ZrHfGe₂Si₂ (space group F222) was studied in DFT (r2SCAN) (remark: doubtful: it includes the strain energy of another functional's geometry), where its enthalpy of mixing ΔH_mix from the F222 end members ZrGeSi and HfGeSi equals 0.159 meV atom⁻¹.

Experimentally, MgSiO3 (enstatite, Pbca) has a Debye temperature of 731 K (298 K, from elastic constants, from room-temperature elastic moduli). Experimentally, MgSiO3 (perovskite, Pnma) has a transverse speed of sound of 6.69 km/s (298 K). Within DFT-PBEsol, MgSiO₃ (space group C2/m) is found to have a vt (polycrystal) of 5.047 km/s and a Debye temperature (elastic) of 772.9 K.

SnGeS₂Se₂ (space group Pm) was studied in vdW-DF-C09 (remark: doubtful: the gap is so narrow that the bands may be inverted), where its directionally averaged hole effective mass (harmonic mean) equals 0.537 m₀.

Measurements on bulk CuAgS (room-temperature orthorhombic (beta), Cmc21) find a band gap of 1.25 eV (powder, 300 K, diffuse reflectance). A (010) slab of CuAgS (space group Cmcm) (slab thickness = 13.5 Å) was studied in DFT (r2SCAN), where its calculated E_gap equals 0.45 eV.

In experiments on TiZrO4 (orthorhombic, Pbcn), the density is 5.15 g/cm³ (theoretical density from unit cell). TiZrO4 (space group P-421m) was studied in DFT-PBE, where its lattice parameter a equals 4.775 Å, its c lattice constant equals 6.247 Å, its ρ equals 4.736 g/cm³, its average nearest-neighbour interatomic distance equals 1.987 Å and its shortest interatomic distance equals 1.948 Å.

Experimentally, undoped ZnGaInO4 (R-3m) has a band gap of 3.5 eV (single crystal). A neutral oxygen vacancy (next to 3 In and 1 Zn) in ZnGaInO₄ (space group R3m) (28 atoms per supercell) was studied in DFT-PBEsol, where its calculated widest DOS gap near the Fermi level EF equals 1.027 eV and its calculated energy separation between the highest filled and lowest empty states equals 1.027 eV.

Within DFT-PBE, a neutral magnesium vacancy in ordered Mg₀.₂₅Zn₀.₇₅O (space group Pm) (32 atoms per supercell) is found to have a mean outward NN displacement Δr around the defect of 0.243 Å and a maximum host-atom displacement Δr_max of 0.384 Å.

A neutral silicon vacancy (next to 2 Ge, 2 Si and 8 Ti) in ordered TiSi₀.₇₅Ge₀.₂₅ (space group Fmmm) (32 atoms per supercell) was studied in vdW-DF-cx, where its density of states within about 0.4 eV of the Fermi energy equals 0.703 states/eV per atom.

Within DFT-PBEsol, zinc-site iron (site 2 of 4) in Zn₂MgO₃ (space group P3m1) (1 of 12 replaced) (remark: doubtful: the moment doesn't fit the electron count, so bands are partly filled on this k-mesh) is found to have a total spin moment per cell of 4.363 μB and a largest atomic spin magnetic moment of 3.343 μB.

Experiment gives bulk PbS (rocksalt, Fm-3m) a smallest direct gap of 0.41 eV (300 K). Within DFT (r2SCAN), the (001) surface of galena (PbS) (space group Fm-3m) (11.9 Å film) is found to have a calculated direct gap Eg,dir of 1.764 eV.

Al₃Ni (space group Cmmm) was studied in r2SCAN+rVV10, where its density of states within about 0.4 eV of the Fermi energy equals 0.393 states/eV per atom.

ordered Sc₀.₅Al₀.₅N (space group Cm) was studied in mBJ (remark: doubtful), where its directionally averaged hole effective mass (harmonic mean) equals 2.148 m₀.

A (110) slab of CrMo₂ (space group I4/mmm) (slab thickness = 8.7 Å) was studied in DFT-PBEsol (remark: doubtful), where its density of states within about 0.2 eV of the Fermi energy equals 1.014 states/eV per atom.

In the lab, the (110) surface of GaAs (F-43m) shows a surface energy of 0.73 J/m² (single crystal, (110) face, indentation bend fracture). A (110) slab of zinc-blende GaAs (slab thickness = 12.2 Å) was studied in DFT-PBE, where its surface energy γ equals 0.56 J m⁻².

Measurements on GaTe (phase not stated) find a band gap of 1.65 eV (direct). Within r2SCAN+D3(BJ), epsilon-GaTe (space group P-6m2) is found to have a calculated E_gap of 0.72 eV.

Within DFT (LDA), a (110) film of InSb (about 14 Å thick, with N for the outermost Sb) is found to have a work function Φ of 4.82 eV.